DFT results

Within r2SCAN+rVV10, Br₂Cs₂I₄Sn in C2/m is found to have a formation energy of -1.20 eV per atom.

Within r2SCAN+rVV10, In₂S₄Te in I4/m is found to have a formation energy of -0.50 eV per atom.

Within r²SCAN, double perovskite Ca₂InO₆Os is found to have a formation energy of -2.25 eV per atom.

N₃NbSr₂ in C2/c was studied in r²SCAN, where its formation energy equals -1.29 eV per atom.

Al₂As₂Cs₂O₉ in P-1 was studied in r²SCAN, where its formation energy equals -2.25 eV per atom.

Within r2SCAN+U, Mg₅NiO₆ in C2/m is found to have a formation energy of -2.75 eV per atom.

Within r²SCAN, Ba2Sr(PO4)2 in R-3m is found to have a formation energy of -3.15 eV per atom.

Within r²SCAN, BiMgO₃ in Pnma is found to have a formation energy of -1.77 eV per atom.

Within r²SCAN, BN₃Sr₃ in P4/mmm is found to have a formation energy of -1.11 eV per atom.

S₃SiTl₂ in P-1 was studied in r2SCAN+rVV10, where its formation energy equals -0.69 eV per atom.

Within r2SCAN+rVV10, BrHfN in Pmmn is found to have a formation energy of -1.93 eV per atom.

Cu₂F₂SSeSr₂ in P4mm was studied in r²SCAN, where its formation energy equals -2.28 eV per atom.

Within r2SCAN+rVV10, ordered Hg₀.₇₅Cd₀.₂₅Se in Pmn2₁ is found to have a formation energy of -0.35 eV per atom.

Within r2SCAN+rVV10, BaGa₂Se₆Si in P1 is found to have a formation energy of -1.05 eV per atom.

Within r²SCAN, CuAl5S8 in F-43m is found to have a formation energy of -1.18 eV per atom.

C₃Zr₄ in C2/m was studied in r²SCAN, where its formation energy equals -0.82 eV per atom.

HgCd2S3 in Cmc21 was studied in r2SCAN+rVV10, where its formation energy equals -0.59 eV per atom.

Ba3MgRhO6 in R-3c was studied in r²SCAN, where its formation energy equals -2.43 eV per atom.

Within r²SCAN, LiLa2TaO6 in P21/c is found to have a formation energy of -3.39 eV per atom.

Within r²SCAN, Co₆LiP₄ in P-6m2 is found to have a formation energy of -0.56 eV per atom.

CuSCN in P63mc was studied in r²SCAN, where its formation energy equals 0.14 eV per atom.

Sb₄SiTe₇ in P-3m1 was studied in r2SCAN+rVV10, where its formation energy equals -0.07 eV per atom.

Within r²SCAN, Ce2MnN3 in Immm is found to have a formation energy of -1.48 eV per atom. In the lab, it shows a formation enthalpy of -928 kJ/mol (oxide-melt drop solution calorimetry).

CaO₈P₂Sn in C2/m was studied in r²SCAN, where its formation energy equals -2.55 eV per atom.